{"formula": "tetragonal Ti2ZrHf3N6", "sg": "P4/mmm", "xc": "r2SCAN", "ΔE_f [eV/atom]": -1.89}
{"formula": "rhombohedral La4Ba3O9", "sg": "R3", "xc": "PBEsol", "average electronic part of the relative permittivity": 4.342, "mean long-wavelength refractive index": 2.084, "birefringence n_∥ − n_⊥ relative to the optic axis": -0.016}
{"formula": "trigonal Sn2GeSTe2", "sg": "P3m1", "xc": "HSE06", "calculated lowest direct band-gap energy E_dir [eV]": 0.698}
{"formula": "orthorhombic Y2Ba2O5", "sg": "Ima2", "xc": "r2SCAN", "ΔE_f [eV/atom]": -3.36}
{"formula": "trigonal Hg3Cd2MgTe6", "sg": "P3m1", "xc": "r2SCAN", "remark": "doubtful", "κ_L along the c axis at 300 K [W/m-K]": 1.023}
{"formula": "orthorhombic In3AlAg4Sc4", "sg": "Imm2", "xc": "PBEsol", "remark": "doubtful: it relaxed to a cell whose proportions differ from the given one's by over 8%", "v_L (polycrystal) [km/s]": 4.578, "v_t (polycrystal) [km/s]": 2.514, "Debye temperature derived from elastic moduli [K]": 308.8}
{"formula": "alpha-SrSiO3", "case": "biaxially strained by +1.2% in the (001) plane", "xc": "DD-r²SCANH", "calculated lowest direct band-gap energy E_dir [eV]": 8.619}
{"formula": "cubic InTi3O", "sg": "Pm-3m", "xc": "r2SCAN", "V/N [Å³/atom]": 14.8}
{"formula": "orthorhombic Al3Ga2P4As", "sg": "Imm2", "case": "pressure: 8 GPa", "xc": "PBEsol", "calculated lowest direct band-gap energy E_dir [eV]": 1.306}
{"formula": "tetragonal SnPb3Te4", "sg": "P4/mmm", "xc": "r2SCAN", "V/N [Å³/atom]": 34.3}
{"formula": "tetragonal Co2CaSi2N", "sg": "I4/mmm", "xc": "PBEsol", "bulk modulus K [GPa]": 156}
{"formula": "C15 Cr2Nb", "sg": "Fd-3m", "case": "+2.4% strain applied along the [110] axis", "xc": "HSE06", "remark": "doubtful: this method may have relaxed the cell to another structure than the given one", "V/N [Å³/atom]": 13.4, "measured": "unstrained Cr2Nb (Fd-3m): volume = 14.13 Å³/atom (diffraction)"}
{"formula": "cubic AlCu", "sg": "Pm-3m", "case": "biaxially strained by +0.8% in the (001) plane", "xc": "HSE06", "V/N [Å³/atom]": 13.3, "measured": "unstrained AlCu (C2/m): volume = 14.03 Å³/atom (diffraction)"}
{"formula": "Li2ScO6Cl", "sg": "R-3", "xc": "HSE06", "calculated energy gap [eV]": 3.63}
{"formula": "rhombohedral AuCsBr6", "sg": "R-3", "xc": "r2SCAN", "V/N [Å³/atom]": 33.7}
{"formula": "monoclinic Al2B2AsP3", "sg": "Pm", "xc": "r²SCAN+SOC", "ΔE_f [eV/atom]": -0.32}
{"formula": "hexagonal ZnV3C2", "sg": "P6_3/mmc", "xc": "r2SCAN", "V/N [Å³/atom]": 10.9}
{"formula": "orthorhombic Be3CdS3Se", "sg": "Pmm2", "case": "-1.5% strain applied along the [100] axis", "xc": "HSE06", "remark": "without LO-TO splitting", "highest optical phonon frequency at Γ [1/cm]": 629}
{"formula": "MgCd2Zn3Te6", "sg": "Cm", "xc": "r²SCAN+D3(BJ)-ATM", "reciprocal of the direction-averaged inverse hole effective mass [m_e]": 0.272}
{"formula": "trigonal PbSnHfBa3O9", "sg": "P3m1", "xc": "PBE0+SOC", "calculated energy gap [eV]": 3.75}
{"formula": "monoclinic Cd2KCsOSe2", "sg": "Cm", "xc": "r²SCAN+D3(BJ)", "reciprocal of the direction-averaged inverse hole effective mass [m_e]": 0.726, "highest phonon frequency at q = 0 for the cell used in the calculation [1/cm]": 574.4}
{"formula": "SrPtAl2", "sg": "R-3m", "xc": "PBEsol", "elastic stiffness c13 [GPa]": 21.20, "elastic stiffness c33 [GPa]": 86.32, "elastic stiffness c44 [GPa]": 21.70, "direction-averaged ω_p [eV]": 4.627, "intraband plasma energy for polarisation parallel to the basal plane [eV]": 5.410, "ħω_p,c [eV]": 2.384}
{"formula": "rhombohedral RhRbSe2", "sg": "R3m", "xc": "MS1", "V/N [Å³/atom]": 24.4}
{"formula": "TiCu3", "sg": "P4/mmm", "xc": "TM", "remark": "doubtful", "V/N [Å³/atom]": 12.9}